Simulation summary

Task: estimate the rev-vdW-DF2 on r²SCAN+rVV10 geometries result for one H2O molecule in InGaZnO₄ with an amorphous structure (guest in the most stable position of one cell, its centre 2.05 Å from the nearest atom of the empty glass, nearest guest–host pair H–O at 1.31 Å) (remark: not checked against measurements; a learned potential made the glass; bonds of the glass change; for the intact gas, which may also react with the glass).
Answer: solution energy (relative to the free gas, negative if bound) -0.19 eV

Q: What does PBEsol give for cubic LiRhGa₂ [Fm3̄m, no. 225] (remark: not checked against measurements)?
A: The dimensionless electron–phonon coupling λel-ph is 0.742, the λtr is 0.776 and the Allen-Dynes logarithmic average phonon frequency is 10.5 meV.
Experiment gives it an electron–phonon coupling constant of 0.52 (polycrystal, by McMillan's formula, inverted McMillan formula from Tc and the Debye temperature).

Task: estimate the r²SCAN+rVV10 result for one Pt atom on free-standing graphene with a single C vacancy under 2% biaxial tensile strain (at its final position after adsorption).
Answer: QTAIM charge of Pt 0.33 e, atomic moment of platinum by Hirshfeld analysis 0.00 μ_B, net magnetic moment (spin) 0 μ_B and shortest Pt–C interatomic distance 1.91 angstrom

Task: estimate the HSE06 result for the O–vacancy complex (O_{N}–V_{Al}) in AlN (charge -1, spin 1/2, about C1 symmetry, nucleus: Al with 4 N at 1.87 to 1.90 Å, 1.87 Å from the atom with the most spin).
Answer: e²qQ/h of ²⁷Al 3.72 MHz, electric field gradient asymmetry parameter 0.74, Voronoi spin population of the atom 0.000 electrons, atomic s spin population ρs (PAW sphere) -0.003 electrons, p contribution to the site's PAW-sphere spin magnetisation -0.005 electrons and d-projected spin magnetization within the atom's PAW sphere 0.004 electrons

Task: estimate the r²SCAN on r²SCAN+rVV10 geometries result for a surface O atom (bonded to Si, and to Hf of the adsorbate; 0.3 Å below the adsorbate-free surface's top heavy atom) beside the adsorbed product of the step O-H* + HfBr4 → O-HfBr3* + HBr on α-cristobalite SiO2(101) with 4.9 single silanols per nm² (coverage 0.61 per nm²) (remark: the product may have lower forms).
Answer: Bader charge on O in the ground state -1.42 e and final-state partial charge on O from Bader analysis, including the charge of the core hole -0.82 e

Q: What does r²SCAN+rVV10 give for a C atom (bonded to 3 H and N; one of 3 alike) of intact adsorbed NMe3 on uncovered (110) face of molybdenum (coverage 0.89 × 10¹⁴ cm⁻²)?
A: The min. C-H bond distance is 1.09 angstrom, the largest bonded C–H distance is 1.10 angstrom, the C-N bond distance is 1.48 angstrom and the height h above the top non-H atom of the adsorbate-free slab is 3.0 angstrom.

Task: estimate the RPBE on r²SCAN geometries result for a recoiling O atom in Al2O3 (corundum structure, bonded to 4 Al, 190-atom cell at 0 K, kicked along [-0.23 1 -0.77 0.51], 55° from pointing at a bonded neighbour, on a line that passes 0.7 Å from the O atom 2.6 Å ahead, one trajectory after a recoil of 39.1 eV) (remark: not checked against measurements).
Answer: trajectory maximum of E_pot − E_pot(perfect crystal) 28.37 eV

Task: estimate the LAK + Landauer transport result for the Σ3 (771)/(113)[11̄0] asymmetric tilt grain boundary in fcc Au (remark: the same calculation in r2SCAN missed its lab check).
Answer: RA product 0.119 fΩ m², mean electron reflectivity seen from the (771) grain 10.9 %, mean electron reflectivity seen from the (113) grain 8.28 % and Landauer conductance per unit cross-sectional area 0.8046 ×10¹⁵ S/m²